Simulation summary

Ge8SSe7 (Cm) | LDA (VWN) | calculated smallest direct gap: 0.841 eV
AlB2-type scandium diboride (#191) | PBEsol | lowest optical phonon at the zone centre (negative if imaginary): 429.5 cm⁻¹
tetragonal strontium hafnium zirconium oxide (Sr2HfZrO6) (#123) | MACE-MPA-0 (machine-learned potential) | elastic constant C44: 77.45 GPa | Poisson's ratio (Hill average): 0.255 | longitudinal speed of sound in a polycrystal: 6.771 km/s | transverse speed of sound in a polycrystal: 3.881 km/s | elastic Debye temperature: 526.6 K
rhombohedral Mg6S4TeSe (#146) | PBEsol | energy of formation: -1.3 eV/atom
monoclinic vanadium hafnium sulfide (VHfS4) (#10) | PBE+D3(BJ) | density: 5.258 g/cm³ | mean distance to the nearest neighbour: 2.412 Å | lattice constant a: 5.589 Å | lattice constant b: 3.410 Å | lattice constant c: 5.926 Å | β of the conventional cell: 90.13 °
monoclinic titanium tantalum silicide (Ti3TaSi8) (#8), uniaxially strained by +3.6% along [010], zero transverse strain | PBEsol | density of states within about 0.4 eV of the Fermi level: 0.352 states/eV per atom | energy relative to the unstrained cell: 17.19 meV/atom | uniaxial stress, positive in tension: 10.30 GPa
Sn2HfTiO6 (I4mm) | PBEsol (remark: doubtful) | mean electron mass: 0.31 m_e
trigonal GaScBN3 (#156) | HSEsol | calculated band gap: 3.4 eV
tetragonal dysprosium yttrium nitride (DyYN2) (#123) | PBEsol | volume: 14 Å³/atom
HfCo5NiGe6 (Cmm2), at 10 GPa | r2SCAN | lattice constant a: 4.945 Å | lattice constant b: 8.499 Å | lattice constant c: 7.605 Å | density: 10.06 g/cm³ | mean distance to the nearest neighbour: 2.395 Å | shortest distance from Hf to its first shell of neighbours: 2.585 Å
HfZrSe4 (Pc), on the lattice of HfVSe4 | PBEsol | mean distance to the nearest neighbour: 2.551 Å | mean distance from the Zr site to its 6 nearest neighbours: 2.681 Å
orthorhombic lanthanum ruthenium iron boride (La3Ru4Fe4B6) (#42) | r2SCAN | density of states within about 0.4 eV of the Fermi level: 0.557 states/eV per atom | spin polarisation near the Fermi level: -16.72 % | largest spin moment on one atom: 1.975 μB
monoclinic HfTi3Si3Ge (#6), under uniaxial strain of +1% in the [001] direction | PBE | volume: 16 Å³/atom
orthorhombic Co-Ag-Sn compound Co3Ag3Sn2 (#25), (100) biaxial strain, ε = -1% | PBE | longest distance from Sn to its first shell of neighbours: 3.050 Å | strain normal to the (100) plane: 0.976 %
CuPt-ordered In0.5Al0.5P (#160) | PET-OMat-S (machine-learned potential) | volume: 23 Å³/atom
monoclinic ScInSi2O7 (#5) | PBE | volume: 12 Å³/atom
ScAlSiO (R-3m) | PBEsol | density of states within about 0.2 eV of the Fermi level: 0.130 states/eV per atom
tetragonal W-Co compound WCo7 (#123) | LDA | density of states within about 0.2 eV of the Fermi level: 1.142 states/eV per atom | spin polarisation near the Fermi level: -35.31 % | largest spin moment on one atom: 1.715 μB
orthorhombic tungsten molybdenum silicide (W2MoSi6) (#21), (100) biaxial strain, ε = +0.8% | PBE | calculated band gap: 0.0 eV
rock-salt tin antimonide, (001) biaxial strain, ε = +2.4% | SevenNet-l3i5 (machine-learned potential) (remark: without LO-TO splitting) | top optical phonon: 47 cm-1
In3Ga2AlN6 (P3m1) | GFN1-xTB (tight binding) | elastic constant C44: 29.74 GPa | Poisson's ratio (Hill average): 0.315 | Vickers hardness (empirical estimate): 5.520 GPa | longitudinal speed of sound in a polycrystal: 4.954 km/s | transverse speed of sound in a polycrystal: 2.573 km/s | elastic Debye temperature: 348.3 K
orthorhombic germanium monosulfide | rVV10 | volume: 22 Å³/atom; vs lab value: volume = 20.48 Å³/atom (diffraction)
tetragonal titanium tantalum oxide (TiTaO4) (#119), under uniaxial strain of -2% in the [100] direction | PBE | density of states within about 0.2 eV of the Fermi level: 0.593 states/eV per atom | spin polarisation near the Fermi level: 86.75 % | largest spin moment on one atom: 0.668 μB | energy relative to the unstrained cell: 0.836 meV/atom | uniaxial stress, positive in tension: -2.974 GPa
cubic cesium tin iodide, -2.4% biaxial (111) strain at constant perpendicular cell length | PBE | mean in-plane stress, positive in tension: -0.917 GPa
PrNi2B2C (I4/mmm), +2.4% biaxial strain in the (110) plane | PBEsol (remark: doubtful: the cells may be in different spin or electronic states, so their differences needn't come from the stated change) | net moment: 0.3 μB/atom
CaF2 (Fm-3m), +1.5% uniaxial strain along [110], other dimensions held | PBE | calculated smallest direct gap: 7.228 eV; vs lab value: unstrained CaF2 (fluorite, Fm-3m): smallest direct gap = 11.7 eV (single crystal, Γ15-Γ1 interband transition, above exciton peak, reflection spectra)
tetragonal Nb-Pt-Pd compound Nb6PtPd (#123) | PBE | energy of formation: -0.2 eV/atom
tetragonal barium strontium hafnium oxide (BaSrHf2O6) (#123), +3% biaxial (110) strain at constant perpendicular cell length | PBEsol (remark: doubtful) | hole mass (harmonic mean over directions): 1.248 m_e
Cs3TiF7 (P4/mbm) | HSE06 | calculated smallest direct gap: 4.877 eV
SbB3N4 (P-6m2), on the lattice of AlB3N4 | rev-vdW-DF2 | density of states within about 0.2 eV of the Fermi level: 0.109 states/eV per atom
vanadium diselenide (VSe2), isolated sheet | r2SCAN | work function: 5.2 eV
hexagonal La-Cu compound LaCu2 (#191), at 1 gigapascals | PBE | lattice constant a: 4.334 Å | lattice constant c: 3.811 Å | density: 7.125 g/cm³ | mean distance to the nearest neighbour: 2.717 Å | shortest distance from La to its first shell of neighbours: 3.145 Å | longest distance from La to its first shell of neighbours: 3.145 Å; vs lab value: LaCu2 (P6/mmm) at ambient pressure: a = 4.345, c = 3.819 Å (diffraction)